r2SCAN+rVV10 gives zincblende TlSb a volume of 36.8 Å^3/atom. Experimentally, TlSb (Pm-3m) has a volume of 28.76 Å³/atom (diffraction). r2SCAN+rVV10 gives a (001)-oriented Ag2In2Te3S surface (space group C2, #5) a surface energy γ of 0.43 J m⁻². RPA, on RPBE's structures predicts that a (100)-oriented Ti8C7N surface (space group Fm-3m, #225) (sites: 1) has an E_ads(H) from the RPA of -0.25 eV, an E_ads(N) from the RPA of 0.34 eV and an E_ads(H) − E_ads(N) (RPA) of -0.59 eV. DFT (r2SCAN) predicts that MgCdSi2P4 (space group I-4, #82) has a G-modulus of 40.2 GPa and a Young's modulus E of 104 GPa. r2SCANh gives Mg15HgZn16S32 (space group I-4m2, #119) a theoretical SOC-corrected band gap of 3.62 eV, a calculated density of 3.23 g/cm³ and a signed distance to the hull of all other phases (positive above) of 31 meV per atom. DFT (r2SCAN) gives a (10-11)-oriented La2Ir7 surface (space group R-3m, #166) a surface energy γ of 1.84 J m⁻². DFT (r2SCAN) gives a (11-2)-oriented Sr2RuNbO6 surface (space group P21/c, #14) a surface energy γ of 1.39 J m⁻². DFT (r2SCAN) predicts that interstitial Mg in Gd2Mo3O12 (space group P-421m) has a binding energy of a single interstitial Mg atom of 0.34 eV, a voltage for inserting one magnesium atom of 0.17 V, a ΔV_rel(Mg_i) of -27.3 Å3 and a M_tot(host cell + one Mg atom) − M_tot(host cell) of 0.00 Bohr magnetons.